First-principles data

- W<sub>2</sub>AlC [P6<sub>3</sub>/mmc], +2.25% shear, axes [11-20] and [0001]: DFT-PBEsol near-Fermi-level density of states (DOS, window half-width ≈ 0.2 eV) 0.627 states/eV per atom, strain energy E<sub>s</sub> 2.942 meV per atom, shear stress τ 3.127 GPa
- zirconium monosilicide [Cmmm]: DFT-PBEsol enthalpy of formation -0.65 eV per atom [measured: ZrSi (FeB type, Pnma): formation enthalpy = -37 kcal/mol (298 K)]
- Ti2PSb [P63/mmc], +1% uniaxial strain along [11-20]: DFT-r2SCAN c-axis lattice parameter 12.52 angstrom, volumetric mass density 5.694 g/cc, mean NN distance 2.543 angstrom, shortest Sb–neighbor distance in the first coordination shell 2.815 angstrom, longest Sb bond length in the first coordination shell 2.821 angstrom, mean lateral strain ε<sub>lat</sub> -0.270 %
- PbZnS<sub>2</sub> [I-42d]: DFT-r2SCAN mean atomic volume 23.7 Å³/atom
- Pb<sub>2</sub>In<sub>2</sub>S<sub>3</sub>Po<sub>2</sub> [P-3m1], +0.8% (0001) biaxial strain: DFT-HSE06 calculated E<sub>g</sub> (direct) 0.322 eV
- Ni<sub>5</sub>Al<sub>6</sub> [Immm]: optB88-vdW (remark: doubtful: it includes the strain energy of another functional's geometry) enthalpy of formation -0.63 eV per atom
- Er2Pt2In [P4/mbm]: DFT-r2SCAN mean atomic volume 21.5 Å³/atom
- C<sub>14</sub>H<sub>10</sub>Br<sub>4</sub>FeS<sub>9</sub> [P-1], at a pressure of 4 GPa: rVV10 lowest zone-center optical phonon frequency (negative if imaginary) 31.54 cm⁻¹
- Sr<sub>2</sub>IrAl<sub>2</sub> [C2/m]: GAM (remark: doubtful: it relaxed to a cell whose proportions differ from the given one's by over 8%) enthalpy of formation 0.20 eV per atom
- Ru<sub>4</sub>Co<sub>2</sub>NiAl<sub>7</sub> [C2/m]: DFT-PBEsol bulk modulus 205 GPa
- Mg2Zn5O7 [Imm2], Imm2 order with 43% unlike pairs: MACE-MPA-0 (machine-learned potential) total energy minus that of the Imm2 configuration in which 29% of pairs are unlike -2.384 meV per atom
- Pb4Sn2S3Se3 [Cm], -1% biaxial strain in the (100) plane: PET-OMAD-S (machine-learned potential) strain energy E<sub>s</sub> 0.892 meV per atom, ⟨σ<sub>∥</sub>⟩ (tension positive) -0.532 GPa
- C<sub>8</sub>H<sub>7</sub>BrO<sub>2</sub>Ru [P-1], at a pressure of 2 GPa: rVV10 mean atomic volume 10.5 Å³/atom [measured: C8H7BrO2Ru (P-1) at ambient pressure: volume = 12.71 Å³/atom (298 K, diffraction)]
- CaAl<sub>2</sub>As<sub>2</sub> [P6<sub>3</sub>/mmc], fixed CaTl<sub>2</sub>As<sub>2</sub> cell: HSE03 calculated E<sub>g</sub> (direct) 0.205 eV
- vanadium oxymonochloride, nanosheet: DFT-HSE06 magnetic moment 0.67 μB/atom
- WNi<sub>5</sub>Al<sub>4</sub> [P4/mmm]: PET-OMat-S (machine-learned potential) lowest zone-center optical phonon frequency (negative if imaginary) 78.61 cm⁻¹
- Fe5Ni6Si [C2/m]: DFT-r2SCAN enthalpy of formation -0.17 eV per atom
- NiAl7 [I4/mmm]: DFT-PBEsol mean atomic volume 15.0 Å³/atom
- C<sub>2</sub>H<sub>6</sub>Zn [P2<sub>1</sub>/c]: HSE12s calculated energy band gap 5.58 eV
- V<sub>2</sub>FeCo<sub>3</sub> [C2], +3% (001) biaxial strain: DFT-PBEsol magnetic moment 0.57 μB/atom
- In<sub>2</sub>Al<sub>3</sub>NP<sub>4</sub> [R3m]: GFN1-xTB (tight binding) mean atomic volume 21.8 Å³/atom
- Fe<sub>2</sub>PtB<sub>2</sub> [P4/mbm]: DFT-PBEsol near-Fermi-level density of states (DOS, window half-width ≈ 0.2 eV) 0.712 states/eV per atom, DOS spin polarization near E<sub>F</sub> -24.34 %, largest atomic spin magnetic moment 1.893 μ_B, μ<sub>orb</sub> of the most magnetic element 0.026 μ_B, G<sub>H</sub> 97.21 GPa, E<sub>Hill</sub> 259.5 GPa
- Ta<sub>4</sub>Pd<sub>3</sub>Au [Pm]: DFT-PBEsol near-Fermi-level density of states (DOS, window half-width ≈ 0.2 eV) 0.690 states/eV per atom
- NaBrI<sub>6</sub> [R-3m]: DFT-PBEsol volumetric mass density 3.968 g/cc, mean NN distance 2.867 angstrom, a 12.50 angstrom, c-axis lattice parameter 8.024 angstrom, average distance from the Na site to its 6 nearest neighbors 3.310 angstrom